cubic BaF2 [Fm-3m] | DFT (PBEsol) | formation enthalpy: -3.91 eV/atom [lab value: formation enthalpy = -1215 kJ/mol (single crystal, 298 K)]
cubic Cs2AgSbCl6 | HSE06+D3 | computed smallest direct band-gap energy Eg,dir: 3.26 eV
Sr(OH)2 [Pnma] | HSE06+D3 | a-axis length: 9.749 angstrom | b-axis length: 3.868 angstrom | unit cell dimension c: 5.966 angstrom
B4C [Cm] | DFT (PBEsol) | mean atomic volume: 7.2 A^3/atom
B1 HfN | rVV10 | compression modulus: 263 GPa [lab value: bulk modulus = 306 GPa (rock salt, from single-crystal elastic constants)]
magnesium bromide MgBr2 [P-3m1] | HSE06 hybrid DFT | a-axis length: 3.853 angstrom | unit cell dimension c: 7.207 angstrom [lab value: a = 3.82 Å (CdI2 type)]
perovskite KNiF3 [Pm-3m] | AM05 | mean atomic volume: 12.8 A^3/atom
Heusler Ni2VSn [Fm-3m] | RPBE | V spin magnetic moment ms: 1.35 Bohr magnetons
Cd2SiO4 [Fddd] | RPBE | mean atomic volume: 13.6 A^3/atom
thulium sulfide Tm2S3 [Ia-3] | HSEsol | a-axis length: 12.382 angstrom [lab value: a = 12.489 Å (diffraction)]
FePS3 [C2/m] | r2SCAN meta-GGA | Fe spin magnetic moment ms: 3.44 Bohr magnetons [lab value: ordered moment = 4.52 μB (monoclinic layered, single crystal, for Fe, 2 K, single-crystal neutron diffraction)]
Pd [Fm-3m] | r2SCAN+D4 | magnetic moment: 0.41 μB/atom
2MC-Sb5O7I | r2SCAN meta-GGA | computed smallest direct band-gap energy Eg,dir: 3.05 eV [lab value: optical gap = 3.3 eV (2MC, single crystal, 298 K, optical absorption edge)]
defect chalcopyrite HgIn2Te4 [I-4] | r2SCANh | computed smallest direct band-gap energy Eg,dir: 1.44 eV [lab value: band gap = 0.86 eV]
MnPt [P4/mmm] | DFT (PBE) | a-axis length: 2.806 angstrom | unit cell dimension c: 3.719 angstrom [lab value: a = 2.83, c = 3.66 Å (diffraction)]
BeAlSiO4(OH) [P21/c] | BLYP | εs: 7.1 [lab value: static permittivity = 6.64 (a mean over directions, by parallel-plate capacitance, on a single crystal)]
scheelite-type HfGeO4 | vdW-DF2 | mean atomic volume: 11.2 A^3/atom [lab value: volume = 10.34 Å³/atom (diffraction)]
CrB-type ZrPt | revTPSS | a-axis length: 3.386 angstrom | b-axis length: 10.327 angstrom | unit cell dimension c: 4.302 angstrom
alpha-Sr3(PO4)2 [R-3m] | vdW-DF-cx | a-axis length: 5.372 angstrom | unit cell dimension c: 19.785 angstrom [lab value: a = 5.39, c = 19.79 Å]
YCo3B2 [P6/mmm] | HSEsol | Co spin magnetic moment ms: 1.06 Bohr magnetons
rocksalt YSb [Fm-3m] | MS2 | formation enthalpy: -1.21 eV/atom [lab value: formation enthalpy = -50 kcal/mol (NaCl type)]
wurtzite-stannite Cu2ZnSiS4 | DFT (PBEsol) | formation enthalpy: -0.59 eV/atom
thorium silicide Th3Si2 [P4/mbm] | LAK (remark: in its own antiferromagnetic order) | magnetic moment: 0.00 μB/atom
cubic Cs2AgBiCl6 | optB86b-vdW | c33: 49.9 GPa | c44: 8.6 GPa | c66: 8.6 GPa [lab value: C44 = 8.55 GPa (single crystal, 293 K, Brillouin light scattering)]
AlB2-type LuB2 [P6/mmm] | BEEF-vdW, with its ensemble's spread | formation enthalpy: -0.67 eV/atom
ZrSiO4 [I41/amd] | r2SCAN meta-GGA | computed smallest direct band-gap energy Eg,dir: 5.45 eV
Na2Ti6O13 [C2/m] | HSE06 hybrid DFT | computed band-gap energy: 4.70 eV [lab value: band gap = 3.5 eV (powder)]
aluminum iodide AlI3 [P21/c] | HSE06, corrected for spin-orbit coupling | computed band-gap energy: 4.18 eV
chalcopyrite CuAlS2 [I-42d] | PBE0 | mean atomic volume: 18.6 A^3/atom [lab value: volume = 18.38 Å³/atom (diffraction)]
Ag8SiS6 [Pna21] | LAK | formation enthalpy: -0.38 eV/atom
K6Yb3P5S20 [C2/c] | DFT (PBEsol) | computed band-gap energy: 0.00 eV
chalcopyrite CdGeP2 [I-42d] | revPBE+D3 | ion-clamped dielectric constant: 11.8 [lab value: electronic permittivity = 9.85 (chalcopyrite)]